DFT results

In the lab, Ag2HgI4 (I-4) shows a band gap of 2.45 eV (nanostructure, diffuse reflectance). With TASK, we obtain for tetragonal silver mercuric iodide in P-42m, No. 111 a computed energy gap of 1.80 eV.
With DFT (PBEsol), we obtain for rhombohedral BaCu2Ga in R-3m, No. 166 a 300 K nanowire resistivity for a square cross section 8 nm on a side of 24.7 μΩ·cm.
Calculations on cubic ZrCu2Be in Fm-3m, No. 225 with DFT (PBE) yield a volume of 13.9 A^3/atom.
With r2SCAN+rVV10, we obtain for monoclinic Hg3Nb2O2F8 in Cm, No. 8 a ΔEf of -2.51 eV/atom.
Calculations on PuCl2 in P42/mnm with DFT-LDA yield a TDDFT absorption depth at 30.4 nm of 30.1 nm, a TDDFT absorption depth at 58.4 nm of 12.4 nm, a 30.4 nm reflectivity calculated with time-dependent DFT of 0.59 %, a 58.4 nm reflectivity calculated with time-dependent DFT of 4.4 % and an absorption length ratio L_abs(30.4 nm)/L_abs(58.4 nm) of 2.4.
With r2SCAN meta-GGA, we obtain for tetragonal Lu6YOs3 in P4/mmm, No. 123 a maximum zone-center phonon frequency without the nonanalytic correction of 159 1/cm, a lowest optical phonon frequency of 23 1/cm and an Y vibrational wavenumber (in phase with its own images) of 77 1/cm.
Calculations on hexagonal Zr5CuSb3 in P6_3/mcm, No. 193 with r2SCAN, from the Fermi surface yield an average unscreened plasma frequency of 2.86 eV.
With r2SCAN+D4, we obtain for CdB7N7 in P-6 a crystallographic density Dx of 1.89 g/cm3.
Calculations on tetragonal TlAgSe in P4/nmm, No. 129 with HSE06 hybrid DFT yield a computed energy gap of 0.83 eV.
Calculations on monoclinic SrHf3S6 in C2/m, No. 12 with r2SCAN meta-GGA yield a magnetization M of 0.00 μB/atom.
With r2SCAN meta-GGA, we obtain for tetragonal Pt3Ga in I4/mcm, No. 140 an integrated solar absorptance A_sol of an optically flat surface of 40 %, a −ε1/ε2 at 633 nm of 0.00, a reflectivity R(λ = 633 nm) of 59 % and a visible light transmittance of a film 10 nm thick of 12 %.
Calculations on rhombohedral RbNa2AlH6 in R3m, No. 160 (pair: Na Rb) with a learned potential yield an energy cost of the most favorable two-atom site exchange (ML potential) of -0.15 eV and a ML-potential energy of the most stable other small-cell ordering relative to this one of -17 meV per atom.